At the HSEsol level, the cesium erbium selenide CsErSe2 (space group R-3m) shows a formation energy of -1.96 eV/atom.

According to r2SCAN, the (11-23) surface of Tb2RhAl3 (space group R-3m) has a surface energy of 1.41 J/m2.

According to r2SCAN, the cadmium beryllium selenide CdBeSe2 (space group I-42d) has a density of 5.23 g/cm³, an energy above competing phases of 29 meV/atom and a cohesive energy of 3.30 eV/atom.

At the HSE06 level, PbGe4O9 (lead tetragermanate) (space group C2) shows a computed band gap of 5.30 eV.

According to r2SCAN, ScSbO3 (space group R3m) has a formation energy of -2.56 eV/atom.

At the r²SCAN+rVV10 level, the scandium carbide Sc4C3 (space group I-43d) shows a density of 3.87 g/cm³, an energy above competing phases of -57 meV/atom and a cohesive energy of 6.38 eV/atom.

At the r2SCAN level, the hafnium tin oxide Hf3SnO8 (space group P1) (temperature: 300) shows a lattice thermal conductivity along c at 300 K by the Boltzmann equation in r2SCAN of 7.26 W/(m K).

According to r2SCAN, a (0 1 6)-oriented surface of nickel palladium silicide Ni3PdSi4 (space group P21/m) (NM calculation) has a work function of 4.69 eV.

According to r²SCAN+rVV10, V3SCl7 (space group P3m1) has a formation energy of -1.61 eV/atom.

As measured, K2SnAs2S6 (P-3) has an optical gap of 1.89 eV (at an unstated temperature, by diffuse reflectance, on a powder). According to HSE06, K2SnAs2S6 (space group P-3) has a computed band gap of 1.94 eV.

At the isotropic Eliashberg theory in r²SCAN level, NiPd2Sn4 (space group C2/m) shows a superconducting temperature by isotropic Eliashberg theory in r2SCAN of 0.0 K.

At the Boltzmann equation in r²SCAN+rVV10, with Cd's mass set to 65.4 level, CdSiSb2 (space group I-42d) (temperature: 300, mass of: Cd, mass: 65.4) shows a share of the lattice thermal conductivity that is tunnelling between modes at 300 K by the Boltzmann equation in r2SCAN, with one element's mass changed of 1.24 %, a share of the heat-carrying phonons' scattering that is by four-phonon collisions at 300 K by the Boltzmann equation in r2SCAN, with one element's mass changed of 22.0 %, a free path beyond which half of the heat is carried at 300 K by the Boltzmann equation in r2SCAN, with one element's mass changed of 200.5 nm, a lattice thermal conductivity along a at 300 K by the Boltzmann equation in r2SCAN, with one element's mass changed of 8.32 W/(m K), a lattice thermal conductivity along b at 300 K by the Boltzmann equation in r2SCAN, with one element's mass changed of 8.32 W/(m K) and a lattice thermal conductivity along c at 300 K by the Boltzmann equation in r2SCAN, with one element's mass changed of 7.53 W/(m K).